DFT results

## tantalum tungsten gallium boride TaWGaB2 (Pmmn, #59)
r²SCAN results
bulk modulus: 265 GPa

## niobium vanadium silicide NbV2Si (P4_2/mmc, #131)
r²SCAN results
bulk modulus: 198 GPa

## Hf3SeS (P4/nmm)
r2SCAN+D4 results
bulk modulus: 74 GPa

## Ni4Ga3Ge4 (R3m)
LDA results
bulk modulus: 138 GPa

## β-In2Se3
r2SCAN+rVV10 results
bulk modulus: 37 GPa
lab value: In2Se3 (beta' (monoclinic, layered), C2/m): bulk modulus = 41.7 GPa (powder, synchrotron XRD in diamond anvil cell)

## VO(AsO4) (P4/n)
r²SCAN results
bulk modulus: 38 GPa

## tin telluride Sn2Te5 (C2/m, #12)
r2SCAN+rVV10 results
bulk modulus: 20 GPa

## NaHfO(AsO4) (C2/c, #15)
r²SCAN results
bulk modulus: 76 GPa

## wadeite-type Rb2SnSi3O9
r²SCAN results
bulk modulus: 80 GPa

## titanium oxide Ti6O11 (C2/m, #12)
r²SCAN results
bulk modulus: 187 GPa

## KPtGa6 intermetallic (P4/mmm, #123)
r²SCAN results
bulk modulus: 65 GPa

## Fe6CoAu2 intermetallic (P4/nmm, #129)
r²SCAN results
bulk modulus: 174 GPa

## BaLaPd4GeSi3 (P4/mmm)
r²SCAN results
bulk modulus: 72 GPa

## lithium zirconium nitride Li2Zr3N4 (R3m, #160)
r²SCAN results
bulk modulus: 141 GPa

## Be2SnGe2As2Te (P-4m2, #115)
r²SCAN results
bulk modulus: 65 GPa

## Nb3Te2I6 (P3m1, #156)
r2SCAN+D4 results
bulk modulus: 26 GPa

## Ac2FeAlO6 (Fm-3m)
r²SCAN results
bulk modulus: 193 GPa

## CuZn14Ga3Al6TaV7N32 (P1, #1)
r²SCAN results
bulk modulus: 180 GPa

## Hf8Zr8C12F9 (P-3m1, #164)
r²SCAN results
bulk modulus: 144 GPa

## CuInSi2P4 (I-4, #82)
r²SCAN results
bulk modulus: 95 GPa

## Hf9C2N8 (P-1, #2)
r²SCAN results
bulk modulus: 247 GPa

## Hf2N2Po (P-4m2, #115)
r²SCAN results
bulk modulus: 115 GPa

## lanthanum scandium sulfide LaSc4S6 (Cmcm, #63)
r²SCAN results
bulk modulus: 87 GPa

## CoSn2 intermetallic (I4/mcm, #140)
r²SCAN results
bulk modulus: 105 GPa

## ScMgZrNb2Al5 (R-3m)
r²SCAN results
bulk modulus: 113 GPa

## zinc gold indium sulfide Zn2AuInS4 (R-3m, #166)
r²SCAN results
bulk modulus: 74 GPa

## manganese cobalt platinum germanide MnCoPtGe (F-43m, #216)
r²SCAN results
bulk modulus: 177 GPa

## Na2LiCuAl4Si2 (I4/mmm)
r²SCAN results
bulk modulus: 50 GPa

## lithium hafnium nitride Li2HfN2 (P-3m1, #164)
r²SCAN results
bulk modulus: 146 GPa

## rubidium hafnium nitride RbHf7N8 (R-3m, #166)
r²SCAN results
bulk modulus: 205 GPa

## strontium silver oxide SrAg2O4 (P4_2/mmc, #131)
r²SCAN results
bulk modulus: 57 GPa

## Mn6Ti8O25 (Pm-3m)
r2SCAN+rVV10 results
bulk modulus: 120 GPa